Calculated properties

At the DFT-PBEsol level, Zr4InScN6 (C2/m) shows a V/N of 11.9 Å³ per atom. At the r²SCAN+rVV10 level, Sr2Li2BrCl5 (P1) shows a V/N of 24.7 Å³ per atom. At the PET-OMat-S (machine-learned potential) level, AlAsO4 (F-43m) shows a V/N of 20.6 Å³ per atom. Experiment gives AlAsO4 (P3121) a volume of 13.68 Å³/atom (diffraction). According to r²SCAN+D3(BJ), HfTi2S6 (P-31m) (-1.5% biaxial strain in the (0001) plane) has a V/N of 19.7 Å³ per atom. According to r²SCAN+D3(BJ), Mo3WSSe7 (P3m1) has a V/N of 20.1 Å³ per atom. According to DFT-r2SCAN, CaSr7As4 (C2/m) has a V/N of 32.2 Å³ per atom. At the DFT-r2SCAN level, SnAu6Sb (Fm-3m) shows a V/N of 19.3 Å³ per atom. According to AM05, rhombohedral perovskite NbKO3 (uniaxial strain ∥ [1-100]: +1.5%) has a V/N of 13.0 Å³ per atom. As measured, unstrained NbKO3 (P4mm) has a volume of 12.98 Å³/atom (diffraction). According to DFT-r2SCAN, Sc3SeS2 (Cmcm) has a V/N of 18.9 Å³ per atom. At the DFT-PBEsol level, InZnCuBa (R3m) shows a V/N of 25.3 Å³ per atom. According to DFT-PBEsol, InTe-II has a V/N of 29.2 Å³ per atom. As measured, it has a volume of 29.22 Å³/atom (diffraction). At the DFT-PBEsol level, YNi2Ga (R-3m) shows a V/N of 16.1 Å³ per atom. According to PBE0-1/3, ZrNiF6 (Fm-3m) (ε_biax = -1.5% in the (001) plane) has a V/N of 15.6 Å³ per atom. According to MACE-MPA-0 (machine-learned potential), HgMgSe2 (C2/m) has a V/N of 26.7 Å³ per atom. At the HSE06+D3(BJ) level, HfZr3Se6Te2 (P3m1) (-1.5% biaxial strain in the (0001) plane) shows a V/N of 24.2 Å³ per atom. According to r²SCAN+SOC, Rh2As (Fm-3m) has a V/N of 15.4 Å³ per atom.